DFT results

## zinc-blende SnGe, +1.6% equibiaxial strain in (001), other strain components zero
r²SCAN results
electronic DOS in a window of about ±0.2 eV centered on the Fermi energy: 0.022 states/eV per atom
strain energy per atom: 5.078 meV/atom
average of the two in-plane principal stresses (tension taken as positive): 1.842 GPa

## WVN2 in P-6m2, on the lattice of TaVN2
PBEsol results
electronic DOS in a window of about ±0.2 eV centered on the Fermi energy: 0.498 states/eV per atom
average electron speed at the Fermi level: 4.295 10⁵ m/s

## TiWAlC in P63mc, hexagonal
LDA results
electronic DOS in a window of about ±0.2 eV centered on the Fermi energy: 0.411 states/eV per atom

## hexagonal close-packed Pb
LDA results
electronic DOS in a window of about ±0.2 eV centered on the Fermi energy: 0.528 states/eV per atom

## L12 ScPd3 in Pm-3m
PBEsol results
electronic DOS in a window of about ±0.2 eV centered on the Fermi energy: 0.727 states/eV per atom
average electron speed at the Fermi level: 3.529 10⁵ m/s
shear modulus (VRH average): 71.34 GPa
Young's modulus (Voigt–Reuss–Hill average): 187.6 GPa
elastic stiffness coefficient c11: 229.2 GPa
elastic stiffness coefficient c12: 138.6 GPa

## NbO in Pm-3m, cubic, under 1.5 GPa pressure
PBEsol results
electronic DOS in a window of about ±0.2 eV centered on the Fermi energy: 0.367 states/eV per atom
shear modulus (VRH average): 158.6 GPa
Young's modulus (Voigt–Reuss–Hill average): 398.4 GPa
elastic stiffness coefficient c11: 591.5 GPa
elastic stiffness coefficient c12: 113.2 GPa
elastic stiffness coefficient c44: 119.7 GPa

## AuIn2 in Fm-3m, -1% uniaxial strain along [110]
PBEsol+D3(BJ) results
electronic DOS in a window of about ±0.2 eV centered on the Fermi energy: 0.347 states/eV per atom
average electron speed at the Fermi level: 11.39 10⁵ m/s

## CuAl in P2/m, monoclinic, lattice fixed to that of AgAl
WC results
electronic DOS in a window of about ±0.2 eV centered on the Fermi energy: 0.393 states/eV per atom

## fluorite-type LaH2, (001)-plane biaxial strain: -0.5%
PBE results
electronic DOS in a window of about ±0.2 eV centered on the Fermi energy: 0.322 states/eV per atom
average electron speed at the Fermi level: 5.033 10⁵ m/s
strain energy per atom: 0.206 meV/atom
average of the two in-plane principal stresses (tension taken as positive): -0.432 GPa

## Li2PdSb in F-43m, cubic
rev-vdW-DF2 results
electronic DOS in a window of about ±0.2 eV centered on the Fermi energy: 0.332 states/eV per atom
average electron speed at the Fermi level: 7.720 10⁵ m/s

## TaW2N3 in P-62m
PBEsol results
remark: doubtful
electronic DOS in a window of about ±0.2 eV centered on the Fermi energy: 0.458 states/eV per atom

## fcc VH2
r²SCAN results
electronic DOS in a window of about ±0.2 eV centered on the Fermi energy: 0.454 states/eV per atom
average electron speed at the Fermi level: 3.567 10⁵ m/s

## perovskite MgCNi3
PBEsol results
electronic DOS in a window of about ±0.2 eV centered on the Fermi energy: 0.868 states/eV per atom
direction-averaged Drude plasma frequency: 3.386 eV
product of resistivity and electron mean free path, averaged over directions: 10.95 10⁻¹⁶ Ω m²
experiment: plasma energy = 2.11 eV (polycrystal, 300 K, Drude-Lorentz fit to infrared conductivity)

## WC-type TaN, under 3 GPa pressure
MS2 results
electronic DOS in a window of about ±0.2 eV centered on the Fermi energy: 0.028 states/eV per atom

## Nb2W2C3 in I4/mmm, tetragonal
PBEsol results
electronic DOS in a window of about ±0.2 eV centered on the Fermi energy: 0.505 states/eV per atom
shear modulus (VRH average): 174.6 GPa
Young's modulus (Voigt–Reuss–Hill average): 440.1 GPa
elastic stiffness coefficient c11: 692.4 GPa
elastic stiffness coefficient c12: 131.6 GPa
elastic stiffness coefficient c13: 130.1 GPa

## rock-salt ZrC, under 8 GPa pressure
PW91 results
electronic DOS in a window of about ±0.2 eV centered on the Fermi energy: 0.148 states/eV per atom

## hcp Ag in P63/mmc
PBEsol results
electronic DOS in a window of about ±0.2 eV centered on the Fermi energy: 0.290 states/eV per atom
average electron speed at the Fermi level: 12.89 10⁵ m/s
shear modulus (VRH average): 35.45 GPa
Young's modulus (Voigt–Reuss–Hill average): 96.57 GPa
elastic stiffness coefficient c11: 164.9 GPa
elastic stiffness coefficient c12: 101.2 GPa
experiment: Ag (Fm-3m): Young's modulus = 83 GPa (bulk reference value); Ag (fcc, Fm-3m): shear modulus = 30.3 GPa

## Ta2WN3 in P-62m, hexagonal
AM05 results
electronic DOS in a window of about ±0.2 eV centered on the Fermi energy: 0.485 states/eV per atom

## Zr2MoN in P63/mmc, hexagonal
AM05 results
electronic DOS in a window of about ±0.2 eV centered on the Fermi energy: 1.039 states/eV per atom

## VC2 in P6/mmm, hexagonal, lattice fixed to that of VB2
PBE results
electronic DOS in a window of about ±0.2 eV centered on the Fermi energy: 0.708 states/eV per atom
average electron speed at the Fermi level: 5.215 10⁵ m/s
max. atomic spin moment m_s: 0.000 Bohr magnetons

## HgS in P63/mmc, hexagonal
PBE results
electronic DOS in a window of about ±0.2 eV centered on the Fermi energy: 0.216 states/eV per atom
average electron speed at the Fermi level: 4.213 10⁵ m/s

## RuIrSi2 in P4/mmm, tetragonal, lattice fixed to that of RuCoSi2
LDA results
electronic DOS in a window of about ±0.2 eV centered on the Fermi energy: 0.607 states/eV per atom
average electron speed at the Fermi level: 3.703 10⁵ m/s

## LaZn in Pm-3m, -1% biaxial strain in the (110) plane
LDA (VWN) results
electronic DOS in a window of about ±0.2 eV centered on the Fermi energy: 0.999 states/eV per atom
average electron speed at the Fermi level: 4.492 10⁵ m/s

## A15 Nb3Ga in Pm-3n, on the lattice of Nb3Sn
LAK results
electronic DOS in a window of about ±0.2 eV centered on the Fermi energy: 1.547 states/eV per atom